Computed values

We ran GFN1-xTB (tight binding) on WS2 in P63/mmc and found that its computed direct gap Eg,dir is 2.151 eV. As measured, it has a smallest direct gap of 1.97 eV (spectroscopic ellipsometry).
When Al4Se3S in P3m1, no. 156 is calculated with HSE06@PBE, the computed direct gap Eg,dir is 3.060 eV.
When an isolated sheet of Sc2SSeTe is calculated with LDA, the computed direct gap Eg,dir is 1.230 eV.
When the yttrium bismuth vanadium oxide YBiV2O8 in I-4m2, no. 119 is calculated with mBJ, the computed direct gap Eg,dir is 3.503 eV. Measurements on Bi0.5Y0.5VO4 (alloy, I41/amd) find a band gap of 2.7 eV (diffuse reflectance onset).
We ran PBEsol0 on the thallium gold oxide TlAu7O4 in C2/m, no. 12 and found that its computed direct gap Eg,dir is 2.532 eV.
When the copper bromide CuBr in P6_3/mmc, no. 194 is calculated with HSE06, the computed direct gap Eg,dir is 2.123 eV. Experiment gives CuBr (zincblende, F-43m) a band gap of 3.1 eV.
When SrCeO3 in P3m1 is calculated with PBE, the computed direct gap Eg,dir is 1.906 eV.
When cubic perovskite SrTiO3 is calculated with LDA, the computed direct gap Eg,dir is 2.181 eV. Measurements on SrTiO3 (Pm-3m) find a smallest direct gap of 3.85 eV (spectroscopic ellipsometry at room temperature).
When anatase TiO2 in I4_1/amd, no. 141 (+3% shear, axes [100] and [001]) is calculated with PBE0, the computed direct gap Eg,dir is 4.731 eV. As measured, unstrained TiO2 (anatase, I41/amd) has a smallest direct gap of 3.98 eV (experiment quoted from earlier work).
When the lanthanum bismuth oxide LaBiO3 in R3c, no. 161 ([0001] axis strained by +2%, remaining dimensions unchanged) is calculated with PBEsol, the computed direct gap Eg,dir is 3.244 eV.
We ran LDA on Ge3Si7 in R3m, no. 160 (biaxially strained by -1% in the (0001) plane) and found that its computed direct gap Eg,dir is 1.038 eV.
When InTaCl8 in P2 (+1.5% biaxial strain in the (010) plane, other dimensions held) is calculated with HSE06@PBE, the computed direct gap Eg,dir is 4.229 eV.
When GaB3N2As2 in Pmm2, no. 25 is calculated with LDA, the computed direct gap Eg,dir is 1.102 eV.
When a sheet of BiSbSe3 (+2.4% biaxial strain in its plane) is calculated with HSE06, the computed direct gap Eg,dir is 1.434 eV.
We ran GW (G0W0 from PBE) on tetragonal BaTiO3 (using the PbTiO3 cell parameters) and found that its computed direct gap Eg,dir is 4.173 eV. Experiment gives unstrained BaTiO3 (P4mm) a smallest direct gap of 3.05 eV (298 K, optical absorption).
We ran PBE on an isolated sheet of SnSb2Te4 (biaxial in-plane strain ε = -0.8%) and found that its computed direct gap Eg,dir is 0.834 eV.
When the gallium aluminum nitride Ga7AlN8 in P3m1, no. 156 (biaxially strained by +2% in the (0001) plane) is calculated with GLLB-SC, the computed direct gap Eg,dir is 3.163 eV.
We ran PBEsol0 on In8SeSTe6 in Cmm2 and found that its computed direct gap Eg,dir is 1.079 eV.
We ran PBEsol on K4CdAs2 in R-3m and found that its computed direct gap Eg,dir is 0.735 eV.
We ran HSE06@PBE on Mg2HfSiO6 in R3, no. 146 (-1.2% strain applied along the [0001] axis) and found that its computed direct gap Eg,dir is 6.652 eV.
We ran r2SCAN on Sn3GeO4 in P2_1, no. 4 and found that its computed direct gap Eg,dir is 1.718 eV.
We ran SCAN on In3AlP2As2 in Cm, no. 8 and found that its computed direct gap Eg,dir is 0.990 eV.
When an isolated sheet of molybdenum selenide MoSe2 (using the MoS2 cell parameters) is calculated with HSE06@PBE, the computed direct gap Eg,dir is 2.583 eV.
When Ge4STe3 in Pm, no. 6 is calculated with r2SCAN, the computed direct gap Eg,dir is 0.394 eV.